DFT results

* BaCs4I6 (space group R-3c, no. 167): hybrid DFT (HSE06) computed E_g 4.8 eV
* AuCs2Cu3F11 (space group P1, no. 1): r2SCAN+U computed E_g 1.9 eV
* NiPt (space group I41/amd, no. 141): DFT (r2SCAN) computed E_g 0.0 eV; vs experimental value: Pt0.5Ni0.5 (alloy, disordered fcc, Fm-3m): band gap = 0 eV (a metal, no gap)
* Ag2Ge2RuS5 (space group P21): r2SCAN+rVV10 computed E_g 0.0 eV
* NaSrBiSe3 (space group C2/m): DFT (r2SCAN) computed E_g 2.2 eV
* luzonite (AsCu3S4): hybrid DFT (HSE06) computed E_g 0.7 eV; vs experimental value: band gap = 1.2 eV
* B6Cd3Ti4 (space group P-6m2, no. 187): DFT (r2SCAN) computed E_g 0.0 eV
* Ni5P4 (space group R3m, no. 160): DFT (r2SCAN) computed E_g 0.0 eV
* MnMoO4 (space group P21, no. 4): r2SCAN+U computed E_g 0.5 eV
* Al2CuO6Sb (space group Pnnm, no. 58): r2SCAN+rVV10 computed E_g 0.8 eV
* BeNa2O2 (space group C2/m, no. 12): hybrid DFT (HSE06) computed E_g 4.1 eV
* CaO: hybrid DFT (HSE06) computed E_g 5.3 eV; vs experimental value: band gap = 6.9 eV (direct, optical)
* In2MgN4Sr2 (space group C2/m, no. 12): DFT (r2SCAN) computed E_g 0.0 eV
* Mo4Fe3Si5 (space group Amm2), no spin: DFT (r2SCAN) computed E_g 0.0 eV
* Rh(NO2)3 (space group R3): hybrid DFT (HSE06) computed E_g 3.8 eV
* SeTe (space group P1, no. 1): hybrid DFT (HSE06) computed E_g 1.0 eV; vs experimental value: Se0.5Te0.5 (alloy, P3121): optical gap = 0.75 eV (approximate, nominal composition, optical absorption)